Computed values

Calculations on Ba2CuB6O12 [R-3] with DFT (PBE) (remark: doubtful) yield a mean density of states in a window of roughly ±0.4 eV centred on E_F of 0.135 states/eV per atom and a DOS spin polarization near E_F of -94.89 %.
Calculations on SZn [P63/mmc] with DFT (r2SCAN) yield a density of 4.929 g cm⁻³, a nearest-neighbor distance averaged over all atoms of 2.541 Å, a unit cell dimension a of 3.592 Å, a cell parameter along the c axis of 5.876 Å and a minimum Zn–neighbor distance d_min of 2.541 Å. When SZn (hexagonal, P63mc) is measured, the density is 4.09 g/cm³.
Calculations on AgGaSeTe [Fmmm] with PET-OMat-S (machine-learned potential) yield a softest optical mode frequency at q = 0 (negative if unstable) of -55.37 cm^-1.
Calculations on C4GeSi5 [R3m] (under 4 GPa) with DFT (PBEsol) (remark: doubtful: the cell's symmetry or starting geometry may have kept it from a lower structure) yield a change in cell volume of 0.428 %.
Calculations on Ni2O8P2Zn [Fddd] with PBE+U yield a unit cell dimension a of 6.690 Å, a unit-cell edge length b of 11.33 Å and a cell parameter along the c axis of 15.69 Å.
With DFT (r2SCAN), we obtain for Al3Cu [Pm-3m] a ΔH_f of -0.03 eV/atom.
Calculations on 1T-HfS2 [P-3m1] (-2% biaxial strain in the (0001) plane) with GW (G0W0@PBE) yield a computed band gap of 1.59 eV. Measurements on HfS2 (P-3m1) find a band gap of 1.96 eV (n-type).
With hybrid DFT (HSE06), we obtain for beta-O2Sb [C2/c] a computed band gap of 3.41 eV. When O2Sb (phase not stated) is measured, the optical gap is 2.95 eV (UV spectroscopy).
With DFT (PBE), we obtain for Fe2PtNi [P2/m] a V/N of 12.8 Å³ per atom.
With HSE06@PBE, we obtain for O2Sn [Fddd] a computed band gap of 3.79 eV. In experiments on O2Sn (P42/mnm), the band gap is 3.6 eV (n-type).
Calculations on PdPtSeTe [Pmm2] (with the lattice vectors of PdPtSTe) with DFT (PBEsol) yield a nearest-neighbor distance averaged over all atoms of 2.429 Å and a mean distance between the selenium site and the 4 closest atoms of 2.404 Å.
With PET-MAD-S 1.6 (machine-learned potential), we obtain for MoP [P-6m2] (biaxially strained by -3% in the (0001) plane) a V/N of 13.8 Å³ per atom. As measured, unstrained MoP (P-6m2) has a volume of 14.35 Å³/atom (diffraction).
Calculations on Fe2NiPtB4 [Pm] (-3% biaxial strain in the (001) plane) with DFT (PBEsol) yield a V/N of 8.3 Å³ per atom.
With DFT (r2SCAN), we obtain for D03 Fe3Ga [Fm-3m] (with the lattice vectors of Fe3Si) a net magnetic moment μ of 1.76 Bohr magnetons per atom.
With DFT (PBE), we obtain for wurtzite ZnO [P63mc] (+2% uniaxial strain along [11-20]) a strain energy E_s of 1.731 meV per atom and a uniaxial normal stress (compression negative) of 2.312 GPa.
With PBE+D3(BJ), we obtain for Hf3Se10Zr2 [P-3m1] (biaxially strained by -0.5% in the (0001) plane) (remark: without LO-TO splitting) a highest-frequency Γ mode without LO–TO splitting of 266 cm^-1.